| crystal | symmetry | system | observed | theory | remark | result |
|---|---|---|---|---|---|---|
| La2Mn5C4 | Fmmm | - | - | PBE | - | net magnetic moment μ 0.43 Bohr magnetons per atom |
| InAgTi2O6 | I-42m | - | - | r2SCAN | - | lattice parameter a 5.364 Å; lattice parameter c 7.712 Å; volumetric mass density 6.202 g cm⁻³; mean nearest-neighbour (NN) spacing 2.037 Å |
| anatase-type SnO2 | - | - | SnO2 (P42/mnm): band gap = 3.6 eV (n-type) | AM05 | - | calculated band-gap energy 1.21 eV |
| SiGeC14 | Imm2 | +3% biaxial strain in the (001) plane, other dimensions held | - | HSE06@PBE | - | calculated band-gap energy 2.63 eV |
| Ti4NbN5 | R-3m | - | - | rev-vdW-DF2 | - | ΔH_f -1.83 eV/atom |
| rock salt CdTe | - | - | CdTe (F-43m): formation enthalpy = -93 kJ/mol (298 K, thermochemical tables) | r2SCAN | doubtful: it includes the strain energy of another functional's geometry | ΔH_f -0.38 eV/atom |
| VTaNb2N4 | P4/mmm | - | - | PBE | - | calculated band-gap energy 0.00 eV |
| LuLa4Sc3Si4 | C2/m | +1% uniaxial strain along [001] | - | WC | - | electronic density of states near the Fermi level (within about 0.4 eV) 1.098 states/eV per atom |
| Mo3W5N8 | C2/m | - | - | PBE | - | β angle of the conventional unit cell 90.02 degrees |
| HfSi3C4 | P3m1 | - | - | mBJ | - | electron band mass 0.54 m₀ |
| Na2PtO2 | Immm | +0.5% uniaxial strain along [001] | - | rev-vdW-DF2 | - | calculated band-gap energy 1.42 eV |
| ZrSnCl8 | P2 | - | - | PBE0 | - | calculated band-gap energy 4.40 eV |
| YSc2Al3N6 | C2/m | +1% biaxial strain in the (001) plane | - | PBEsol | - | lattice parameter a 5.338 Å; cell length b 9.525 Å; lattice parameter c 5.240 Å; volumetric mass density 4.480 g cm⁻³; mean nearest-neighbour (NN) spacing 2.055 Å; shortest Y nearest-neighbour distance 2.293 Å |
| Hf2Si4C3Ge3 | P3m1 | - | - | PET-OMAD-S (machine-learned potential) | - | ΔH_f 0.06 eV/atom |
| RuNiCu3 | I4mm | -2.4% biaxial strain in the (110) plane | - | r2SCAN | - | electronic density of states near the Fermi level (within about 0.2 eV) 0.950 states/eV per atom; strain energy 10.05 meV per atom; average in-plane stress (tensile positive) -5.763 GPa |
| zinc blende InSb | F-43m | +0.8% uniaxial strain along [111] | unstrained InSb (F-43m): volume = 34.12 Å³/atom (diffraction) | CHGNet 0.3.0+D3(BJ) (machine-learned potential) | - | volume per atom 35.2 Å3/atom |